| compound | symmetry | case | method | remark | mean atomic volume [Å³ per atom] | measured |
|---|---|---|---|---|---|---|
| Sc2SiTe | R3m | - | HSE06 | - | 23.2 | - |
| ordered Cu3In0.5Ga0.5 | P-6m2 | - | r²SCAN+SOC | - | 13.0 | - |
| ordered Ga0.5Al0.5P | P-4m2 | under uniaxial strain of +1.5% in the [100] direction | PBEsol+D3(BJ) | - | 20.2 | - |
| LaAuSi | P63mc | - | HISS+SOC | doubtful | 23.1 | - |
| HfNb2O4 | I41/amd | - | PBEsol | - | 10.9 | - |
| gamma-TiCu | P4/nmm | -1.2% biaxial strain in the (100) plane | r²SCAN+D3(BJ)-ATM | - | 13.8 | unstrained TiCu (P4/nmm): volume = 14.22 Å³/atom (diffraction) |
| Pb3Sn2S2Se3 | R3m | -1.5% biaxial strain in the (11-20) plane | r²SCAN+rVV10 | - | 26.5 | - |
| LiIrS2 | R-3m | - | r²SCAN | - | 16.1 | - |
| Sr4As2O | I4mm | - | TM | - | 27.3 | - |
| Zn3Cu | Pmmm | - | HSE06 | doubtful: it relaxed to a cell whose proportions differ from the given one's by over 8% | 13.8 | - |
| ordered Hg0.5Zn0.5Te | I-42d | external pressure of 1.5 GPa | PBEsol | - | 30.0 | - |
| TiAgAl3 | P3m1 | - | optB88-vdW | - | 18.6 | - |